{"compound": "Y2Pb3Si3O12", "space_group": "No. 176", "system": "(10-11) slab", "method": "r2SCAN", "surface energy per unit area [J m-2]": 0.69}
{"compound": "Ga2NiCo", "space_group": "No. 225", "method": "r2SCAN+rVV10, from the optical spectrum", "free-carrier plasma frequency ωp [eV]": 6.49}
{"compound": "Hf2N", "space_group": "R-3m", "system": "(0001) surface", "method": "r2SCAN+rVV10", "surface energy per unit area [J m-2]": 2.28}
{"compound": "kesterite-type ZnCu2GeS4", "method": "HSE06", "calculated bandgap energy [eV]": 1.91, "experiment": "band gap 2.07 eV (300 K, optical transmission)"}